- orthorhombic CdRb2Ge (Cmcm, no. 63), Bi at the Ge position (BiGe), 1 out of 8: HSE06 computed largest energy gap near the Fermi level 0.388 eV, computed energy of the lowest unoccupied state relative to the highest occupied state 0.000 eV
- cubic HfK2TeO6 (Fm-3m, no. 225): MN15-L computed largest energy gap near the Fermi level 3.960 eV, computed energy of the lowest unoccupied state relative to the highest occupied state 3.960 eV
- cubic BAs: HSE06 computed largest energy gap near the Fermi level 1.861 eV, computed energy of the lowest unoccupied state relative to the highest occupied state 1.861 eV; vs observed: band gap = 1.82 eV (cubic (zinc blende), single crystal, 300 K, UV-visible absorption)
- AgNCO (R-3), Co substituting for Ag, 1 in 6: r2SCAN (remark: doubtful: the cell isn't fully relaxed) computed largest energy gap near the Fermi level 1.679 eV, computed energy of the lowest unoccupied state relative to the highest occupied state 1.679 eV
- CoAsS (P213), P substituting for S, 12.5% P: PBEsol computed largest energy gap near the Fermi level 0.663 eV, computed energy of the lowest unoccupied state relative to the highest occupied state 0.000 eV; vs observed: undoped CoAsS (cobaltite, Pca21): band gap = 0.6 eV (298 K)
- trigonal InSiTe3 (P-31m, no. 162): HSE06 computed largest energy gap near the Fermi level 0.974 eV, computed energy of the lowest unoccupied state relative to the highest occupied state 0.974 eV
- triclinic Ba4PI5 (P-1, no. 2), Cl at the I position (ClI) (site 3 of 3), 1 out of 15: revPBE0 computed largest energy gap near the Fermi level 3.240 eV, computed energy of the lowest unoccupied state relative to the highest occupied state 3.240 eV
- anti-B-sesquioxide-type Mg3N2, neutral Mg monovacancy (VMg) (site 4 of 5), supercell size: 45 atoms: RS-DDH computed largest energy gap near the Fermi level 1.618 eV, computed energy of the lowest unoccupied state relative to the highest occupied state 0.000 eV, net spin magnetisation per cell 2 μ_B, maximum spin magnetic moment on a single atom 0.418 μ_B; vs observed: undoped Mg3N2 (Ia-3): band gap = 2.8 eV